Computed values

With DFT-PBE, we obtain for HfSnO4 (space group P21/m) a calculated density of 8.423 g/cm^3, an average nearest-neighbor distance ⟨dNN⟩ of 2.065 angstrom, a lattice parameter a of 5.963 angstrom, a b-axis lattice constant of 3.496 angstrom, a cell parameter along the c axis of 7.317 angstrom and an interaxial angle β in the conventional cell of 111.0 degrees.

Calculations on perovskite GaYO3 with HSE06@PBE yield a calculated VBM–CBM gap of 5.61 eV.

With DFT-PBE, we obtain for cubic ferrosoferric oxide (biaxial ε∥ = +0.8%, (001) plane) (remark: doubtful: the average over energy may be far from the value at the Fermi level itself, and can even change the other way) a spin polarisation of the electronic states near the Fermi level of -70.59 %.

With DFT (LDA), we obtain for MoV3O6 (space group R3, rhombohedral) (biaxial ε∥ = +2.4%, (0001) plane) (remark: doubtful: the result may owe much to the strain of another method's geometry) a net magnetic moment μ of 0.31 Bohr magnetons per atom.

Calculations on MoReS3Se (space group P3m1) with DFT (LDA) yield a DOS near EF (about ±0.2 eV) of 0.407 states/eV per atom.

With r2SCAN+rVV10, we obtain for VMoP2Cl2 (space group P-6m2, hexagonal) a DOS near EF (about ±0.2 eV) of 0.816 states/eV per atom.

Calculations on Ga3In3NAs5 (space group Pm, monoclinic) (-0.8% uniaxial deformation along [001]) with DFT-PBEsol yield a lattice parameter a of 7.008 angstrom, a b-axis lattice constant of 4.029 angstrom, a cell parameter along the c axis of 9.718 angstrom, a calculated density of 5.702 g/cm^3, an average nearest-neighbor distance ⟨dNN⟩ of 2.328 angstrom and a minimum first-shell coordination distance d_min of N of 1.953 angstrom.

Calculations on wurtzite CuCl (space group P63mc) (+0.8% uniaxial strain along [1-100]) with r2SCANh yield a calculated VBM–CBM gap of 1.86 eV. Measurements on unstrained CuCl (F-43m) find a band gap of 3.4 eV.

Calculations on Ag6Cl5I (space group Cmmm, orthorhombic) with PET-OMat-S (machine-learned potential) (remark: without LO-TO splitting) yield a top zone-centre optical mode of 176 cm-1.

Calculations on SnGeBi2Te5 (space group R3m) with rev-vdW-DF2 (remark: doubtful: the gap is so narrow that the bands may be crossed or inverted) yield a calculated Eg (direct) of 0.133 eV.

With optB88-vdW, we obtain for WSiC2 (space group P6_3mc, hexagonal) (+3% uniaxial deformation along [11-20]) a DOS near EF (about ±0.2 eV) of 0.341 states/eV per atom.

Calculations on Sn3Ga (space group Fm-3m, cubic) (under an applied pressure of 3 GPa) with DFT-PBEsol yield a DOS near EF (about ±0.2 eV) of 0.578 states/eV per atom.

With DFT-PBE, we obtain for a sheet of GaAsSe2Te an average nearest-neighbor distance ⟨dNN⟩ of 2.674 angstrom, a height difference Δz between the highest and lowest atoms of 6.519 angstrom, a lattice parameter a of 3.890 angstrom and an avg. NN distance at the Ga site (3 neighbors) of 2.556 angstrom.

Calculations on BaFe2HfO6 (space group R32) with DFT-r2SCAN (remark: not the ground state) yield a maximum local spin moment of 4.124 μB.

Calculations on a sheet of tungsten disulphide with DFT-PBE yield an ionization potential (IP) of 5.71 eV.

With HSE06@PBE, we obtain for Zr2S3Se (space group P3m1) a calculated Eg (direct) of 2.097 eV.

Calculations on NaNbO3 (space group Amm2) with DFT-PBEsol yield a min. optical phonon freq. at Γ (imag. as negative) of 54.13 cm-1.

With vdW-DF-cx, we obtain for ScAl3O6 (space group Cm) (+3.6% biaxial strain in the (100) plane) (remark: doubtful) a me* of 1.23 mₑ.

With DFT-PBEsol, we obtain for CdPtAgGa (space group F-43m) a cell volume per atom of 16.4 Å^3/atom.

Calculations on AlFeLa2O6 (space group Pmmm, orthorhombic) with rev-vdW-DF2 yield a formation energy per atom of -3.09 eV atom⁻¹.

With SevenNet-l3i5 (machine-learned potential), we obtain for MoTi (space group Cmmm, orthorhombic) (+0.5% uniaxial deformation along [010]) a min. optical phonon freq. at Γ (imag. as negative) of 107.1 cm-1.

With DFT (LDA), we obtain for Cd5S3Se2 (space group R3m) (+3% biaxial strain in the (0001) plane, other dimensions held) a me* of 0.06 mₑ.

With DFT-PBEsol, we obtain for BaB2ZrO6 (space group R-3) (-2% biaxial strain in the (0001) plane) (remark: doubtful) a me* of 1.68 mₑ.

With DFT-PBEsol, we obtain for Ru2PbBaO6 (space group I-42m, tetragonal) (remark: doubtful: it includes the strain energy of another functional's geometry) a formation energy per atom of -1.42 eV atom⁻¹.